Computed values

## BaMg3La2 [P4/mmm], -4.5% uniaxial strain along [110]
OFR2 results
mean atomic volume: 32 Å3/atom

## monoclinic CaFeOS [P2₁], ε_biax = +1.2% in the (100) plane
HISS results
mean atomic volume: 18 Å3/atom
experiment: unstrained CaFeOS (P63mc): volume = 17.29 Å³/atom (293 K, diffraction)

## orthorhombic Ta₃P₅ [Cmcm]
r²SCAN results
mean atomic volume: 19 Å3/atom

## L12 PtNi₃ [Pm3̄m], ε_biax = -2% in the (110) plane
PET-OMat-S (machine-learned potential) results
mean atomic volume: 12 Å3/atom